FeSi-type OsSi (P213) was studied in GGA-PBEsol, where its mean atomic volume equals 13.3 Å3/atom. As measured, OsSi (P213) has a volume of 13.22 Å³/atom (diffraction). Within GGA-PBEsol, rhombohedral CrCuS$_2$ (R$\bar{3}$m) is found to have a mean atomic volume of 17.6 Å3/atom. Experiment gives CrCuS2 (R3m) a volume of 16.20 Å³/atom (4 K, diffraction). PdCu7In4 (P-3m1) was studied in PET-OMat-S (machine-learned potential), where its mean atomic volume equals 15.4 Å3/atom. Within GGA-PBE, ZnS3 (P-4m2) is found to have a mean atomic volume of 18.4 Å3/atom.